Calculated properties

PBEsol run on ordered In0.5Al0.5P [P-4m2, tetragonal] finished: volume = 22.8 Å³ per atom
optB88-vdW run on NiC2N2SeS [Cm, monoclinic] finished: volume = 16.6 Å³ per atom
r2SCAN run on Au2CdI4 [I-42m, tetragonal], in the unit cell of Ag2CdI4 (remark: without LO-TO splitting) finished: top optical phonon = 135 cm⁻¹
PBEsol+D3(BJ) run on ordered Ba0.5Sr1.5Zn [P4mm, tetragonal], uniaxial [001] strain of +2% finished: density of states within about 0.2 eV of the Fermi level = 0.784 states/eV per atom, energy relative to the unstrained cell = 1.484 meV/atom, uniaxial stress, positive in tension = 0.687 GPa
PBEsol run on CuZnSn2O6 [R3, rhombohedral] (remark: doubtful: the cell is unstable against strain in DFT) finished: elastic constant C11 = 251.9 GPa, elastic constant C12 = 187.2 GPa, elastic constant C13 = 105.9 GPa, elastic constant C33 = 212.3 GPa, elastic constant C44 = -30.13 GPa
PBEsol run on Zr2AuAs4 [P-4m2, tetragonal] finished: energy of formation = -0.73 eV per atom
r2SCAN run on Ba4MgSe5 [R-3m, rhombohedral] finished: energy of formation = -2.13 eV per atom
HISS run on In2GaAsSb2 [P-4m2, tetragonal], under 8 GPa finished: volume = 27.0 Å³ per atom
r2SCAN run on LaThN2I [P2_1/m, monoclinic] finished: calculated band gap = 2.46 eV
HSE06 run on Ta2Ti2CN3 [P3m1, trigonal], in the unit cell of Ta2W2CN3 finished: calculated band gap = 0.00 eV
r2SCAN run on hafnium monosilicide [Cmcm, orthorhombic] finished: volume = 16.9 Å³ per atom [lab value: HfSi (Pnma): volume 16.97 Å³/atom (diffraction)]
r2SCAN run on Zn2CdS2Se [Cmc2_1, orthorhombic] finished: highest zone-centre vibration of the computed cell = 322.6 cm⁻¹